DFT results

## orthorhombic perovskite barium metatitanate
r2SCAN results
atomic volume: 13.0 Å³/atom
measured: volume = 12.87 Å³/atom (diffraction)

## NaAg2InCl6 (R3), biaxially strained by -4.5% in the (0001) plane
r2SCAN results
atomic volume: 23.5 Å³/atom

## LaInO3 (lanthanum indium oxide) (R-3c)
PBEsol results
atomic volume: 13.9 Å³/atom
measured: LaInO3 (Pnma): volume = 13.97 Å³/atom (295 K, diffraction)

## trigonal silver dicyanamide (AgC2N3), ε_[1-100] = +2%, uniaxial
PBEsol results
remark: doubtful: two programs disagree under PBEsol
atomic volume: 14.7 Å³/atom
measured: unstrained AgC2N3 (Pnma): volume = 14.53 Å³/atom (diffraction)

## PtAu2Hg (Cmm2)
PBEsol results
atomic volume: 17.2 Å³/atom

## ZrAuAl (F-43m)
EAM (force field) results
atomic volume: 22.7 Å³/atom

## GeAlSbSe (P3m1)
HSE06+D3(BJ) results
atomic volume: 26.0 Å³/atom

## In2Ga4TeS3Se2 (Cm)
rVV10 results
atomic volume: 27.1 Å³/atom